Simulation summary

When La4Al3FeO12 in Im-3m, No. 229 (-1.2% isotropic strain within the (001) plane) is calculated with PBE, the largest atomic spin magnetic moment is 0.896 Bohr magnetons, the strain energy per atom is 0.352 meV/atom and the mean in-plane normal stress in the tension-positive convention is -3.574 GPa.

When Zn2TiMnO6 in P4/mmm, No. 123 (cell parameters taken from Cd2TiMnO6) is calculated with PBE+U, the largest atomic spin magnetic moment is 3.210 Bohr magnetons.

We ran r²SCAN on Ag2CoSnO4 in C2/m (spins ferromagnetic) and found that its largest atomic spin magnetic moment is 2.684 Bohr magnetons.

When NaV3S2O14 in R32, No. 155 is calculated with PBE+U, the largest atomic spin magnetic moment is 0.000 Bohr magnetons.

Measurements on YCrO3 (Pnma) find an ordered moment of 3 μB (orthorhombic perovskite, for Cr, neutron diffraction). We ran RPBE+U on YCrO3 in Pnma (remark: not the ground state) and found that its largest atomic spin magnetic moment is 2.880 Bohr magnetons.

When NiAlF5 in C2/m, No. 12 (-0.8% isotropic strain within the (001) plane) is calculated with PBEsol, the largest atomic spin magnetic moment is 1.696 Bohr magnetons, the strain energy per atom is 1.818 meV/atom and the mean in-plane normal stress in the tension-positive convention is -2.436 GPa.

When Li3CaMnN3 in R-3, No. 148 is calculated with PBE, the largest atomic spin magnetic moment is 1.575 Bohr magnetons.

When CaMnS3 in P6_3mc, No. 186 is calculated with r²SCAN, the largest atomic spin magnetic moment is 3.071 Bohr magnetons.

We ran r²SCAN on ErNi4Ag in F-43m, No. 216 and found that its largest atomic spin magnetic moment is 2.856 Bohr magnetons.

We ran r²SCAN on Rb2Cr2Ni2O7 in P-31m and found that its largest atomic spin magnetic moment is 1.840 Bohr magnetons.

We ran PBEsol on BaMnWSnO6 in F-43m, No. 216 and found that its largest atomic spin magnetic moment is 4.144 Bohr magnetons.

We ran PBE on CaMnF4 in I4/mcm, No. 140 (+1.2% isotropic strain within the (001) plane) and found that its largest atomic spin magnetic moment is 4.145 Bohr magnetons, its strain energy per atom is 1.580 meV/atom and its mean in-plane normal stress in the tension-positive convention is 1.527 GPa.

We ran PBEsol on Fe4Ni in I4/mmm, No. 139 and found that its largest atomic spin magnetic moment is 2.623 Bohr magnetons.

Experimentally, NiO (R-3m) has an ordered moment of 1.8 μB (NaCl type, rhombohedrally distorted, for Ni). When NiO in R-3m, No. 166 is calculated with PW91+U, the largest atomic spin magnetic moment is 1.739 Bohr magnetons.

We ran HSE06 on MnTa2NbO8 in Imm2, No. 44 (remark: not the ground state) and found that its largest atomic spin magnetic moment is 4.015 Bohr magnetons.

When calcite-type VBO3 in R-3c, No. 167 is calculated with SCAN, the largest atomic spin magnetic moment is 1.897 Bohr magnetons.

We ran r2SCAN+rVV10 on VMoTe4 in P-6m2, No. 187 and found that its largest atomic spin magnetic moment is 1.203 Bohr magnetons.

When Gd2O3 in P-3m1, No. 164 (cell parameters taken from La2O3) is calculated with B3LYP, the largest atomic spin magnetic moment is 6.886 Bohr magnetons.

When TiCo3O6 in R3, No. 146 is calculated with PBE, the largest atomic spin magnetic moment is 2.387 Bohr magnetons.

When FeMnF4 in Cmmm, No. 65 is calculated with PBE, the largest atomic spin magnetic moment is 4.140 Bohr magnetons.

As measured, Cr2F5 (C2/c) has an ordered moment of 2.66 μB (for Cr, 2 K, neutron powder diffraction). When Cr2F5 in C2/c, No. 15 (ferromagnetic (001) sheets with alternating magnetization) is calculated with vdW-DF2, the largest atomic spin magnetic moment is 3.678 Bohr magnetons and the energy relative to the FM-initialized state is 13.37 meV per Cr atom.

We ran PBEsol on CsVMo2O8 in P-3m1, No. 164 and found that its largest atomic spin magnetic moment is 1.530 Bohr magnetons.

We ran PBE+U on RbGdCdSe3 in Cmcm, No. 63 and found that its largest atomic spin magnetic moment is 6.870 Bohr magnetons.

We ran PBE on Cr5In3Ge in P-3c1 and found that its largest atomic spin magnetic moment is 3.050 Bohr magnetons.